{"compound": "ilmenite-type ZnSiO3", "space_group": "R-3", "method": "optB88-vdW", "formation energy from the elements [eV per atom]": -2.4, "observed": "ZnSiO3 (phase not stated): formation enthalpy -1260 kJ/mol (298 K)"}
{"compound": "Ge1 Hg1 Te1", "space_group": "P3m1, no. 156", "system": "Ga-on-Hg substitution, x_Ga = 25%", "method": "LDA", "density of electronic states g(E) within roughly 0.4 eV on either side of the Fermi level [states/eV per atom]": 0.345}
{"compound": "(001)-oriented Na4 O5 U1 surface", "space_group": "I4/m, no. 87", "system": "6.9 Å thick film", "method": "HSE", "E_vac − E_VBM [eV]": 4.8}
{"compound": "Co2GaGe2", "space_group": "P-3m1", "method": "LDA", "C33 [GPa]": 350.9, "C44 [GPa]": 61.04, "Poisson's ratio (Voigt–Reuss–Hill average)": 0.319, "polycrystalline longitudinal sound velocity [km s⁻¹]": 5.445, "transverse elastic wave velocity in the polycrystal [km s⁻¹]": 2.808, "Debye temperature from elastic wave velocities [K]": 398.1}
{"compound": "Hf2 N5 Zr3", "space_group": "I4/mmm, no. 139", "method": "GGA-PBEsol", "bulk modulus B [GPa]": 276}
{"compound": "(100)-oriented Co5 Pt2 surface", "space_group": "C2/m, no. 12", "system": "8.0 Å thick film", "method": "HSE", "WF [eV]": 4.3}
{"compound": "Ba1 Ca1 Zn1", "system": "(100) slab, thickness: approx. 14 Å, indexing: ordered cell, substitution: Sr for outermost Ca", "method": "GGA-PBEsol", "density of electronic states g(E) within roughly 0.2 eV on either side of the Fermi level [states/eV per atom]": 1.007}
{"compound": "(11-20)-oriented Ca1 Nb1 O3 surface", "space_group": "R3c, no. 161", "system": "11.1 Å thick film", "method": "GGA-PBEsol", "density of electronic states g(E) within roughly 0.2 eV on either side of the Fermi level [states/eV per atom]": 0.400}
{"compound": "In6P2As3Sb", "space_group": "P2/m", "system": "(110) surface, 3.4 Å film", "method": "LDA", "remark": "doubtful: the gap is so narrow that the bands may be crossed or inverted", "calculated electronic band gap [eV]": 0.1}
{"compound": "PtTiNb2S8", "space_group": "P3m1", "system": "W substituting for Nb (site 2 of 2), 1 in 8", "method": "PET-MAD-S 1.6 (machine-learned potential)", "remark": "doubtful: it includes the strain energy of another functional's geometry", "substitution energy [eV]": 1.8}
{"compound": "(110)-oriented Fe2 Rh1 Ti1 surface", "space_group": "F-43m, no. 216", "system": "4.2 Å thick film", "method": "SCAN+rVV10", "remark": "doubtful", "WF [eV]": 4.5}
{"compound": "(100)-oriented Pb5 S1 Se3 Te1 surface", "space_group": "I4mm, no. 107", "system": "8.7 Å thick film", "method": "HISS", "E_vac − E_VBM [eV]": 5.1}
{"compound": "(100)-oriented Ca1 Co2 P2 surface", "space_group": "P4/nmm, no. 129", "system": "11.5 Å thick film", "method": "LDA", "remark": "doubtful: it includes the strain energy of another functional's geometry", "γ_surf [J/m2]": 1.6}
{"compound": "Ba1 Ge6 Ir4", "space_group": "I-42m, no. 121", "system": "neutral Ge vacancy (site 1 of 2), simulation box of 33 atoms", "method": "r²SCAN", "density of electronic states g(E) within roughly 0.4 eV on either side of the Fermi level [states/eV per atom]": 0.261}
{"compound": "Cu1 Er1 Si1", "space_group": "P63/mmc, no. 194", "method": "HSE", "density of electronic states g(E) within roughly 0.4 eV on either side of the Fermi level [states/eV per atom]": 0.236, "spin polarisation of the electronic states near the Fermi level [%]": 21.01, "maximum spin magnetic moment on a single atom [μ_B]": 3.028, "observed": "ordered moment 9.1 μB (for Er, neutron powder diffraction)"}
{"compound": "Ir1 Mo1 O6 Ru1", "space_group": "P3m1, no. 156", "method": "GGA-PBEsol", "bulk modulus B [GPa]": 305}
{"compound": "LaIr2GaGe", "space_group": "P4/nmm", "system": "(100) surface, 8.4 Å film", "method": "HISS", "density of electronic states g(E) within roughly 0.2 eV on either side of the Fermi level [states/eV per atom]": 0.364}
{"compound": "Ni1 O6 Sb2", "space_group": "P42/mnm, no. 136", "method": "HSE", "a [Å]": 4.656, "c-axis lattice parameter [Å]": 9.220, "ρ_calc [g/cm³]": 6.617, "mean NN distance [Å]": 1.982, "smallest interatomic separation [Å]": 1.970, "observed": "a = 4.63, c = 9.18 Å (trirutile)"}
{"compound": "(11-20)-oriented Ag2 As2 Ca1 Sr1 surface", "space_group": "P-3m1, no. 164", "system": "6.7 Å thick film", "method": "GGA-PBEsol", "γ_surf [J/m2]": 1.0}
{"compound": "InGa5As3Sb3", "space_group": "Pmm2", "system": "neutral Sb vacancy (site 1 of 3), 24-atom cell, from the pure elements", "method": "r²SCAN", "defect formation energy [eV]": 2.2}
{"compound": "(010)-oriented fergusonite GdNbO4 surface", "system": "11.0 Å thick film", "method": "r²SCAN", "maximum spin magnetic moment on a single atom [μ_B]": 6.930}
{"compound": "Ni7 Zn3", "space_group": "C2/m, no. 12", "method": "r²SCAN", "remark": "doubtful; without LO-TO splitting", "highest Γ-point phonon frequency [cm⁻¹]": 285}
{"compound": "C4 Mo2 Ta1 W1", "space_group": "P3m1, no. 156", "system": "P-on-C substitution (next to 3 Ta and 3 W), 1/16 substitution", "method": "LDA", "remark": "doubtful: it includes the strain energy of another functional's geometry", "substitution energy [eV]": 0.5}
{"compound": "Au1 La1 S2", "space_group": "Pbcm, no. 57", "method": "GW (G₀W₀@PBE)", "calculated largest energy gap near the Fermi level [eV]": 1.973, "calculated E_LUMO − E_HOMO [eV]": 1.973}
{"compound": "Nb5 Si3", "space_group": "Fmmm, no. 69", "system": "Ta-on-Nb substitution (11-fold site), 1/20 substitution", "method": "r²SCAN", "a [Å]": 9.307, "length of lattice vector b [Å]": 9.310, "c-axis lattice parameter [Å]": 11.88, "average distance from the impurity site to the 11 nearest atoms [Å]": 2.893, "per-atom volume change ΔV/V0 [%]": -0.106}
{"compound": "(110)-oriented Ba1 Ca3 Sr2 surface", "space_group": "P4/mmm, no. 123", "system": "9.7 Å thick film", "method": "HSE", "remark": "doubtful: the cells may differ in a second way, such as a distortion that only some of them made, so their differences needn't come from the stated change", "WF [eV]": 2.5}
{"compound": "Ge2 Hf1 Ti2 Zr1", "space_group": "Fmm2, no. 42", "method": "PBEsol+DMFT", "largest long-lived d-shell local moment in the paramagnetic state [μ_B]": 0.311, "largest equal-time local magnetic moment of any d shell [μ_B]": 1.664, "quasiparticle mass enhancement": 1.256}
{"compound": "(100)-oriented Fe1 Pd6 Zn5 surface", "space_group": "C2/m, no. 12", "system": "19.6 Å thick film", "method": "HISS", "density of electronic states g(E) within roughly 0.2 eV on either side of the Fermi level [states/eV per atom]": 0.217, "spin polarisation of the electronic states near the Fermi level [%]": 10.05, "maximum spin magnetic moment on a single atom [μ_B]": 3.630}
{"compound": "O3 Pb2", "system": "(001) slab, ~9 Å thick, outermost Pb replaced by Ge", "method": "HSE", "CBM depth below vacuum [eV]": 5.3}
{"compound": "Bi1 Ca1 Cu1", "system": "(110) slab, ~9 Å thick, outermost Ca replaced by Mg", "method": "HSE", "CBM depth below vacuum [eV]": 3.9}
{"compound": "Al3 Ca2 Pt4 Si1", "space_group": "P-4m2, no. 115", "system": "neutral Al-on-Pt antisite (site 1 of 3), 30-atom supercell, elemental reference states", "method": "GGA-PBEsol", "defect formation energy [eV]": 1.6}
{"compound": "(11-20)-oriented Ba3 Po1 Se2 surface", "space_group": "P-3m1, no. 164", "system": "9.5 Å thick film", "method": "r2SCAN+SOC", "remark": "doubtful: it includes the strain energy of another functional's geometry", "γ_surf [J/m2]": 0.6}